Experimentally, unstrained B (β, R-3m) has a band gap of 1.5 eV (300 K). When alpha-B [R$\bar{3}$m] (uniaxially strained by +0.8% along [11$\bar{2}$0]) is calculated with HSE03, the theoretical band gap is 1.9 eV.

When Cd0.5Ca0.5O (alloy, Fm-3m) is measured, the optical gap is 2.83 eV. When CaCdO$_{2}$ [P4/nmm] is calculated with PBE0-1/3, the theoretical band gap is 3.9 eV.

We ran r2SCAN meta-GGA on PbCd2Se2Te [P3m1] (on the lattice of PbMg2Se2Te) and found that its theoretical band gap is 0.0 eV.

We ran mTASK on Nb3TeS5 [P31m] (on the lattice of Zr3TeS5) and found that its theoretical band gap is 0.0 eV.